Q: What does r²SCAN+rVV10 give for SiAs₄Te₇ in P3̄m1, trigonal?
A: The shear modulus is 27 GPa and the Young's modulus is 65 GPa.

Q: What does r2SCAN give for C16 Zr2Ni in I4/mcm?
A: The calculated band gap is 0.0 eV.
In experiments on it, the band gap is 0 eV (a metal, no gap).

Task: estimate the r²SCANh result for Ca₂BiO₂(AsO₄) in Cmc2₁, orthorhombic.
Answer: volume 15 Å³/atom
Experimentally, it has a volume of 14.75 Å³/atom (diffraction).

Task: estimate the r2SCAN result for TlCrO₃ in Pnma, orthorhombic.
Answer: bulk modulus 198 GPa

Task: estimate the r2SCAN result for BiGaO3 in Pcca.
Answer: formation energy -1.7 eV/atom

Task: estimate the r2SCAN result for the (001) surface of Ti3C in Immm.
Answer: work function 3.4 eV

Task: estimate the r²SCAN+U+rVV10 result for perovskite ScVO₃.
Answer: volume 10 Å³/atom

Task: estimate the r2SCAN result for KSnO2 in P-1.
Answer: mean voltage with Li down to 1.5 V 1.72 V, capacity for Li down to 1.5 V 99 mAh/g, change of volume with Li down to 1.5 V 15 % and share of the capacity that fully reducing Sn could supply 100 %

Task: estimate the r2SCAN result for Ra₃CrS₅ in P6₃/mcm, hexagonal.
Answer: formation energy -1.8 eV/atom

Task: estimate the r²SCAN+rVV10 result for GeSiTe₃ in P3̄1m, trigonal.
Answer: mass that the first step takes up as O2 6.6 %

Task: estimate the r2SCAN result for Sr₂MgH₆(112̄1) surface in P3̄m1, trigonal.
Answer: surface energy 0.6 J/m2

Task: estimate the r2SCAN result for PbAl₂Sb₂O₇(0001) surface in R32, rhombohedral (remark: may be polar).
Answer: surface energy 1.5 J/m2